antifluorite magnesium stannide by revPBE+D3 => elastic constant C33 82.9 GPa, elastic constant C44 36.7 GPa, elastic constant C66 36.7 GPa [observed: C44 = 36.6 GPa]
Mn5Si3-type Zr5Si3 [No. 193] by PET-OMat (a learned potential that was trained on PBE), at its own relaxed structure and not DFT's => cell volume per atom 19.4 Å3/atom [observed: volume = 18.71 Å³/atom (diffraction)]
Dy-211 (BaDy2CuO5) by GGA-PBEsol (remark: in its own antiferromagnetic order; 4f moments left out) => net spin moment 0.00 μB per atom
calcite-type manganese carbonate by r2SCAN+U, at 300 K with vibrations => cell volume per atom 10.5 Å3/atom [observed: volume = 10.29 Å³/atom (295 K, diffraction)]
In3 Tm1 [No. 221] by MS2 => cell volume per atom 23.4 Å3/atom [observed: volume = 22.10 Å³/atom (diffraction)]
Bi4 Ge1 Te7 [No. 164] by vdW-DF2 => heat of formation -0.20 eV atom⁻¹ [observed: formation enthalpy = -231.7 kJ/mol, or -0.2001 eV/atom (powder, 298 K, EMF of concentration cells)]
nickel orthosilicate spinel by r2SCAN+rVV10 => bulk modulus B0 232 GPa [observed: bulk modulus = 214 GPa (γ (spinel), 298 K, isothermal)]
S3 Ta1 Tl1 [No. 62] by optB88-vdW => unit-cell edge length a 9.302 Å, lattice parameter b 3.523 Å, unit-cell edge length c 14.398 Å [observed: a = 9.228, b = 3.503, c = 14.209 Å (diffraction, on the paper's own axes)]
chalcopyrite cadmium germanium phosphide by LDA => heat of formation -0.10 eV atom⁻¹ [observed: formation enthalpy = -97.2 kJ/mol]
α-manganese sulfate by B3LYP => calculated bandgap energy 5.82 eV
Tl2TeI6 [P21/c] by MS2 => cell volume per atom 41.5 Å3/atom [observed: volume = 40.12 Å³/atom (diffraction)]
B2 Ba1 Cu1 O5 [No. 5] by revPBE (remark: of the electrons alone, at long wavelengths) => RI 1.97, double refraction 0.544
terbium tetraboride (TbB4) [No. 127] by BEEF-vdW => bulk modulus B0 182 GPa [observed: bulk modulus = 176.1 GPa (powder, 295 K, diamond-cell XRD to 10 GPa)]
thallium arsenic selenide (Tl3AsSe3) [No. 160], on the r2SCAN+rVV10 structure by B3LYP (remark: it relaxed far from the starting structure) => calculated bandgap energy 1.54 eV [observed: band gap = 1.3 eV]
calciotantite (CaTa4O11) by B3LYP => calculated direct gap Eg^dir 5.44 eV [observed: band gap = 4.5 eV (optical transmission)]
tetragonal CsO2 [I4/mmm] by HSE06+D3 => calculated direct gap Eg^dir 1.94 eV